DFT results

C<sub>14</sub>H<sub>12</sub>FNO<sub>2</sub> (Pc) was studied in hybrid DFT (HSE06), where its calculated band gap equals 3.6 eV.
HgCeBr<sub>6</sub> (P-31m) was studied in hybrid DFT (HSE06), where its calculated band gap equals 2.3 eV.
Within hybrid DFT (HSE06), HfOSe (P2<sub>1</sub>3) is found to have a calculated band gap of 3.4 eV.
CsTl2NpBr8 (P2/m) was studied in r2SCAN+rVV10, where its calculated band gap equals 0.0 eV.
Within hybrid DFT (HSE06), Rb2Zn3GeP4 (C222) is found to have a calculated band gap of 0.8 eV.
C15H15F3N4O2 (P-1) was studied in hybrid DFT (HSE06), where its calculated band gap equals 3.4 eV.
tin monoselenide (SnSe) (R3m) was studied in hybrid DFT (HSE06), where its calculated band gap equals 0.2 eV. Experiment gives SnSe (orthorhombic layered (GeS type), Pnma) a band gap of 0.8 eV (single crystal, 300 K, optical reflectance).
C<sub>11</sub>H<sub>14</sub>N<sub>4</sub>O<sub>7</sub> (P-1) was studied in hybrid DFT (HSE06), where its calculated band gap equals 2.8 eV.
Within hybrid DFT (HSE06), C<sub>21</sub>H<sub>40</sub>N<sub>8</sub>O<sub>11</sub> (P1) is found to have a calculated band gap of 5.9 eV.
AuBa<sub>2</sub>Si<sub>2</sub> (C2/m) was studied in DFT (r2SCAN), where its calculated band gap equals 0.0 eV.
IrAg<sub>2</sub>O<sub>5</sub> (C2/c) was studied in hybrid DFT (HSE06), where its calculated band gap equals 0.0 eV.
Al<sub>2</sub>Mg<sub>2</sub>Po<sub>5</sub> (P-3m1) was studied in hybrid DFT (HSE06), where its calculated band gap equals 0.2 eV.